PBEsol gives Li8VO6 [R-3] (+1.5% biaxial strain in the (0001) plane) a largest single-site spin moment (m_max) of 0.806 μ_B, an elastic strain energy of 2.516 meV atom⁻¹ and a mean in-plane stress σ∥ (positive = tensile) of 3.268 GPa.
PBE+U gives orthorhombic CsO₆TeV [Imma, No. 74] a largest single-site spin moment (m_max) of 0.000 μ_B.
PBE predicts that Lu3Cr13B2 [P6/mmm] has a largest single-site spin moment (m_max) of 0.000 μ_B.
Measurements on MnGeO3 (R-3) find an ordered moment of 4.6 μB (for Mn, at 4.2 K, by neutron diffraction, on a powder). PBE+U predicts that ilmenite-type manganese metagermanate has a largest single-site spin moment (m_max) of 4.610 μ_B.
LDA predicts that monoclinic AsBaClMn [Cm, No. 8] has a largest single-site spin moment (m_max) of 3.861 μ_B.
HSE06 gives monoclinic ClMn₂P [Cm, No. 8] a largest single-site spin moment (m_max) of 4.173 μ_B.
Experiment gives GaS8V4 (rhombohedral lacunar spinel, R3m) an ordered moment of 0.22 μB (for V, 1.5 K, powder neutron diffraction). HSE06 predicts that cubic GaS₈V₄ has a largest single-site spin moment (m_max) of 1.426 μ_B.
LDA predicts that monoclinic cesium iron gallium sulfide (Cs₂FeGaS₄) [C2, No. 5] (+1.5% biaxial strain in the (001) plane) has a largest single-site spin moment (m_max) of 3.307 μ_B, an elastic strain energy of 1.237 meV atom⁻¹ and a mean in-plane stress σ∥ (positive = tensile) of 0.555 GPa.
PBEsol gives GdCuInO4 [I4mm] a largest single-site spin moment (m_max) of 6.772 μ_B.
r²SCAN predicts that monoclinic Mn₂O₅Se [C2/m, No. 12] has a largest single-site spin moment (m_max) of 4.500 μ_B.
r²SCAN gives tetragonal potassium magnesium cobalt fluoride (K₂MgCoF₆) [P4/mmm, No. 123] a largest single-site spin moment (m_max) of 2.720 μ_B.
HSEsol predicts that MoTa2VO8 [Cm] has a largest single-site spin moment (m_max) of 1.692 μ_B.